trigonal ordered AlP0.25As0.5Sb0.25 in P3m1, trigonal by DFT-LDA → theoretical electronic band gap 0.58 eV
hexagonal NbHfN2 in P-6m2, hexagonal, at 10 GPa by DFT (PBE) → theoretical electronic band gap 0.00 eV
monoclinic V2FeAuO7 in C2, monoclinic by r2SCAN meta-GGA → theoretical electronic band gap 0.96 eV
tetragonal Ti2LaRbS6 in P4/mmm, tetragonal by DFT (PBE) → theoretical electronic band gap 0.00 eV
rhombohedral SnZnO3 in R32, rhombohedral, +2.4% biaxial strain in the (0001) plane, other dimensions held by HSE06@PBE → theoretical electronic band gap 2.45 eV; vs experiment: unstrained SnZnO3 (R-3): optical gap 3.7 eV (at an unstated temperature, by optical absorption)
Al2SeS, sheet by DFT (PBEsol) → theoretical electronic band gap 1.99 eV
trigonal Al3SbAs2 in P3m1, trigonal by HSE03 → theoretical electronic band gap 1.20 eV
CaCl2-type CaBr2 in Pnnm, -0.5% uniaxial strain along [010] by DFT (PBEsol) → theoretical electronic band gap 4.51 eV
monoclinic ordered Hf0.5Zr0.5O2 in Pc, monoclinic, +1% biaxial strain in the (100) plane by HSE06@PBE → theoretical electronic band gap 5.74 eV
trigonal Al2SrGe2 in P-3m1, trigonal by PW91 → theoretical electronic band gap 0.00 eV
rhombohedral VCrO3 in R3c, rhombohedral by DFT (PBEsol) → theoretical electronic band gap 0.00 eV
trigonal ordered Mg0.75Zn0.25O in P-3m1, trigonal, P-3m1 order with 50% unlike pairs by HSE06@PBE → theoretical electronic band gap 4.01 eV